Simulation summary

At the r²SCAN level, La<sub>2</sub>ThO<sub>5</sub> (R-3m) shows a total magnetic moment per atom of 0.00 Bohr magnetons per atom.

At the r²SCAN level, Cs3KLi2(PO4)2 (P-4) shows a formation energy per atom of -2.42 eV atom⁻¹.

At the r²SCAN+U level, BaSnF4 (P4/nmm) shows a volume of 17.4 Å3/atom.

At the r²SCAN level, CuInTiS<sub>3</sub> (Cmcm) shows a shear modulus of 26 GPa and a Young's modulus of 64 GPa.

At the r²SCAN level, Li<sub>2</sub>MgO<sub>2</sub> (P4<sub>2</sub>/nmc) shows a mass per unit volume of 2.41 g cm⁻³, an energy above the convex hull of competing phases of 94 meV per atom and an E<sub>coh</sub> of 4.39 eV atom⁻¹.

According to r²SCAN+rVV10, LaBi<sub>4</sub>Ni<sub>2</sub>O<sub>4</sub> (I4/mmm) (remark: the magnetic order is undecided) has a maximum local magnetic moment of 0.61 μB, a magnetic polarization J of 0.10 T, an absolute value of the spin polarization at E<sub>F</sub> of 21 % and a FM stabilisation energy against the most favourable competing order of 0.0 meV per magnetic atom.

At the r²SCAN+rVV10 level, CsNbSe<sub>2</sub> (P6<sub>3</sub>/mmc) shows a volume of 25.1 Å3/atom.

As measured, Ba3V2O8 (R-3m) has a band gap of 3.57 eV (powder, UV-vis diffuse reflectance). At the G0W0 from r²SCAN level, palmierite-type Ba<sub>3</sub>V<sub>2</sub>O<sub>8</sub> shows a computed G0W0 band gap of 6.15 eV.

According to RPBE, the (112) surface of MgPt5Si (P4/mmm) has an O adsorption energy (RPBE) of 0.56 eV, a ΔE<sub>ads</sub>(CO) at the RPBE level of -1.68 eV and a RPBE ΔΔE_ads (O − CO) of 2.23 eV.

According to an optimally tuned hybrid with spin-orbit coupling, Cs<sub>2</sub>ZnTe<sub>2</sub> (Ibam) has a computed bandgap of 3.57 eV.

At the r²SCAN level, Ni<sub>3</sub>Ga<sub>3</sub>Ge<sub>2</sub> (R-3m) shows a bulk modulus B<sub>0</sub> of 129 GPa.

According to r²SCAN, SrB<sub>2</sub>O<sub>4</sub> (Pbcn) has a bulk modulus B<sub>0</sub> of 76 GPa.

When Ti2O3 (R-3c) is measured, the work function is 3.9 eV (single crystal, (10-12) face, UHV cleaved). At the r²SCAN level, the (01-12) surface plane of tistarite (Ti<sub>2</sub>O<sub>3</sub>) shows a work function of 2.92 eV.

According to r²SCAN+rVV10, Lu<sub>3</sub>AsS<sub>3</sub> (Pm-3m) has a volume of 22.9 Å3/atom.

According to r²SCAN+rVV10, CaMg<sub>3</sub>CdTe<sub>5</sub> (P2<sub>1</sub>) has a mass per unit volume of 4.04 g cm⁻³, an energy above the convex hull of competing phases of 74 meV per atom and an E<sub>coh</sub> of 3.18 eV atom⁻¹.

According to r²SCAN, MgSeO<sub>3</sub>·2H<sub>2</sub>O (P2<sub>1</sub>/c) has a bulk modulus B<sub>0</sub> of 49 GPa.